Calculated properties

[PBEsol] ordered Ga₀.₆Al₀.₄As₀.₂Sb₀.₈ (010) surface (space group Cm, no. 8), 6.4 Å film: work function Φ = 4.87 eV
[r2SCAN] HfIr₃, (111)-cut slab, about 9 Å thick, with Zr for the outermost Hf: work function Φ = 4.76 eV
[rev-vdW-DF2] Cu3Au-type HfRh₃ (111) surface, 11.2 Å film: work function Φ = 4.84 eV
[LDA] C (space group Fmmm, no. 69), 2D slab, 3 layers: work function Φ = 4.53 eV [expt.: C (graphene, P63/mmc): work function = 4.34 eV (monolayer, film)]